DFT results

[TPSS] cubic K₂PtH₆ (Fm3̄m, cubic): computed smallest valence-to-conduction band gap at the same k-point = 4.538 eV
[r2SCAN] orthorhombic NbMo (Cmmm, orthorhombic), ε_biax = +1.5% in the (100) plane: largest Mo–ligand distance in the first coordination shell = 2.825 Å, strain component in the direction normal to (100) = -1.113 %
[mBJ] trigonal Sr₃HfTi₂O₉ (P3̄m1, trigonal): directionally averaged hole effective mass (harmonic mean) = 1.396 mₑ
[PBEsol] trigonal ordered InSb₀.₂₅As₀.₇₅ (P3m1, trigonal): unit cell dimension a = 4.374 Å, c-axis lattice parameter = 14.39 Å, ρ = 5.613 g/cm3, mean nearest-neighbor separation = 2.661 Å, shortest bond length from Sb to its first coordination sphere = 2.755 Å, largest Sb–ligand distance in the first coordination shell = 2.825 Å
[LDA] trigonal SnPt₂Se₆ (P3̄m1, trigonal), uniaxial strain ∥ [0001]: +3%: D(E) averaged from about 0.2 eV below to about 0.2 eV above EF = 0.164 states/eV per atom
[PBE+D3(BJ)] hexagonal ordered W₀.₇₅Mo₀.₂₅Se₂ (P6̄m2, hexagonal): me* = 0.49 mₑ
[HSE06] Si2GeSn (P-4m2), +1.2% biaxial strain in the (001) plane: computed energy band gap = 0.74 eV
[PET-OMAD-S (machine-learned potential)] orthorhombic Pt₂InP (Pmn2₁, orthorhombic), uniaxial strain ∥ [001]: +1%: mean atomic volume = 16.8 Å3/atom
[PBE] delafossite InAgO₂ (R3̄m, rhombohedral): computed energy band gap = 0.32 eV [lab value: band gap 2.0 eV]
[r2SCAN+rVV10] rhombohedral Cd₂PI (R3m, rhombohedral), ε_biax = -0.5% in the (0001) plane: computed energy band gap = 0.40 eV
[rev-vdW-DF2] SbB7N8 (Amm2): ρ = 3.182 g/cm3, mean nearest-neighbor separation = 1.488 Å, unit cell dimension a = 2.583 Å, c-axis lattice parameter = 9.543 Å, average Sb-site bond length (3 nearest neighbors) = 2.005 Å
[LAK] Mo (Im-3m): D(E) averaged from about 0.2 eV below to about 0.2 eV above EF = 0.536 states/eV per atom, mean magnitude of the group velocity on the Fermi surface = 8.227 10⁵ m/s, VRH shear modulus G = 114.7 GPa, isotropic Young's modulus in the Voigt–Reuss–Hill (VRH) scheme = 297.4 GPa, elastic stiffness coefficient c11 = 451.2 GPa, elastic stiffness coefficient c12 = 140.3 GPa [lab value: shear modulus 120 GPa (polycrystal, arc-cast), Young's modulus 331 GPa (wire filament), C11 460 GPa (single crystal, 293 K, ultrasonic), C12 176 GPa (single crystal, 293 K, ultrasonic)]
[PBEsol] MgGeSe₂, 2D slab (remark: doubtful): electron affinity = 5.62 eV
[PBE] orthorhombic ordered Sn₀.₇₅Si₀.₂₅O₂ (Cmmm, orthorhombic), under an applied pressure of 15 GPa: largest Sn–ligand distance in the first coordination shell = 2.072 Å, dilatation ΔV/V = -6.401 %
[PBE] epsilon-FeSi-type NiSi, ε_biax = +2% in the (001) plane: computed energy band gap = 0.00 eV [lab value: unstrained NiSi (Pnma): band gap 0 eV (a metal, no gap)]
[rVV10] orthorhombic PtCoNi₂B₂ (Fmm2, orthorhombic), with the lattice vectors of FeCoNi₂B₂: D(E) averaged from about 0.2 eV below to about 0.2 eV above EF = 0.600 states/eV per atom, spin polarization near the Fermi level = -1.84 %, largest local magnetic moment (spin contribution) = 0.716 Bohr magnetons
[EAM (force field)] TaW3 (R-3m) (remark: doubtful: it relaxed to a cell whose proportions differ from the given one's by over 8%): incompressibility = 145 GPa
[PET-MAD-S 1.6 (machine-learned potential)] InAlAsN (Pmm2) (remark: doubtful: it relaxed to a cell whose proportions differ from the given one's by over 8%; without LO-TO splitting): top zone-centre optical mode = 562 1/cm
[LDA] antifluorite Na₂Se (Fm3̄m, cubic): heat of formation = -1.07 eV atom⁻¹ [lab value: formation enthalpy -341.4 kJ/mol (298 K)]
[PET-OMat-S (machine-learned potential)] trigonal YScAlN₃ (P3m1, trigonal): heat of formation = -1.52 eV atom⁻¹
[PBEsol] FeCoMn2 (Fm-3m): ρ = 8.599 g/cm3, mean nearest-neighbor separation = 2.415 Å, unit cell dimension a = 5.578 Å, average Mn-site bond length (8 nearest neighbors) = 2.415 Å
[PBE] PdNiSi2 (P21/m), +4.5% biaxial strain in the (001) plane, other dimensions held: mean nearest-neighbor separation = 2.397 Å, shortest bond length from Pd to its first coordination sphere = 2.499 Å, largest Pd–ligand distance in the first coordination shell = 2.954 Å
[r2SCAN] hexagonal ordered InGa₀.₅Al₀.₅S₃ (P6̄m2, hexagonal): wavenumber of the lowest-lying optical phonon at the Brillouin zone centre (negative if imaginary) = -110.7 1/cm
[PBE] trigonal YScInN₃ (P3m1, trigonal), ε_biax = -3% in the (0001) plane: strain component in the direction normal to (0001) = 1.584 %